DFT results

monoclinic benzene (C₆H₆), -1.5% biaxial strain in the (001) plane / mTASK / calculated bandgap 5.78 eV
Sc2ZnAl in P4/mmm / HSE12 / electronic DOS in a window of about ±0.2 eV centered on the Fermi energy 0.335 states/eV per atom / ⟨vF⟩ 5.137 10⁵ m/s / Voigt–Reuss–Hill shear modulus 56.22 GPa / modulus of elasticity (Hill average) 137.3 GPa / Voigt-Reuss-Hill Poisson ratio ν_VRH 0.222 / longitudinal sound velocity vl (polycrystalline) 6.276 km/s
rock salt calcium oxide, +1.2% uniaxial strain along [110] / HSE06 / calculated bandgap 5.27 eV [measured: unstrained CaO (rocksalt, Fm-3m): band gap = 6.9 eV]
LiNbO3-type ZnSnO3 in R3c, +3.6% uniaxial strain along [1-100] / WC / calculated bandgap 1.20 eV [measured: unstrained ZnSnO3 (R3c): band gap = 3.4 eV]
trigonal CaSbAsO₆ in No. 149 / BLYP / calculated direct band gap 3.593 eV
rhombohedral Hg₄SeS in No. 166 / MACE-MPA-0 (machine-learned potential) / volume 25.0 Å³ per atom
Ti3Ir in P4/mmm / GAM / lowest optical-branch frequency at the BZ center (negative for an imaginary mode) 147.2 cm⁻¹
trigonal Al₂CrNb₃C₂ in No. 156 / PBEsol / lowest optical-branch frequency at the BZ center (negative for an imaginary mode) 88.33 cm⁻¹
rhombohedral B₅Al₂As₃Sb₄ in No. 160 / PET-OMAD-S (machine-learned potential) / B0 83 GPa
LiCd2ScTe4 in I-42m / PBEsol / lowest optical-branch frequency at the BZ center (negative for an imaginary mode) 35.27 cm⁻¹
tetragonal Bi₂O₂Se (bismuth oxyselenide) in No. 139 / HSE06 / volume 18.4 Å³ per atom [measured: volume = 18.49 Å³/atom (diffraction)]
triclinic IBr₃ in No. 2, at 3 GPa / HSE06+D3 / calculated bandgap 1.85 eV
orthorhombic Ni₃Sr₄P in No. 25 / PBEsol (remark: without LO-TO splitting) / highest phonon wavenumber at q = 0 (without LO–TO splitting) 359 cm⁻¹
monoclinic C₅RuSe₅ in No. 15, at 2 GPa / rVV10 / volume 21.9 Å³ per atom
Heusler GaMnCo₂ in No. 225 / SevenNet-l3i5 (machine-learned potential) / volume 11.7 Å³ per atom
trigonal ZnCd₂S₂Se in No. 156, at 4.5 GPa / PBEsol / unit cell dimension a 3.952 Å / c-axis length 9.914 Å / ρ_calc 5.366 g/cc / average nearest-neighbour interatomic distance 2.408 Å / shortest Zn nearest-neighbour distance 2.361 Å / longest Zn–X distance (X = first-shell neighbor) 2.386 Å